Calculated properties

* BiCu2SbS4 [Pmn21, No. 31]: r2SCAN+D4 formation enthalpy -0.35 eV per atom
* Zn2Al3Sb3Te2 [C2, No. 5]: r2SCAN+rVV10 magnetization M 0.00 Bohr magnetons per atom
* CoNi2 [R-3m, No. 166], double counting: fixed, kelvin: 600: r2SCAN+DMFT at 600 K with a fixed double counting smaller of the magnetic-ion shares of the valence and conduction band edge states in DMFT, taken as 0 when no gap exists or a wide band sets it 0.00 %
* Ga3O(NO2)3(NO3)4 [R3, No. 146]: HSE06 calculated minimum direct band gap 4.01 eV
* NbN [I41md]: r²SCAN mean atomic volume 10.9 Å³/atom; vs lab value: NbN (Fm-3m): volume = 10.47 Å³/atom (diffraction)
* Sr2MgTeO6 [I4/m, No. 87]: r²SCAN formation enthalpy -2.57 eV per atom
* Rh2SnTe [P21/m, No. 11], (001) surface: r²SCAN (remark: on (001), next to Rh) Ea(H2* dissociation, r2SCAN) 0.07 eV, TS energy for H2 bond scission calculated with the r2SCAN meta-GGA -0.38 eV, final-state energy for H2 dissociation onto adjacent sites (r2SCAN) -0.42 eV
* Ta3Cr3N [Fd-3m, No. 227], (311) surface: r²SCAN surface energy σ 3.08 J m-2
* LiCrSiO4 [Pnma, No. 62], ion: Cu, by: interstitial, directions: 1: a learned potential (on structures that it relaxed and DFT didn't) copper interstitial migration energy along the most favorable pathway (machine-learning potential) 2.26 eV
* CuGa2Al(NH3)Se5 [Pmn21, No. 31], (010) surface: r2SCAN+rVV10 surface energy σ 0.20 J m-2
* ordered LaGa0.5Al0.5O3 [R-3, No. 148]: TASK calculated TASK lowest direct band gap minus fundamental band gap 0.09 eV
* CuAl2PN4 [Pmn21, No. 31]: DD-r2SCANH with spin-orbit coupling difference between the lowest direct and fundamental band gaps (E_dir − Eg) in DD-r2SCANH 0.25 eV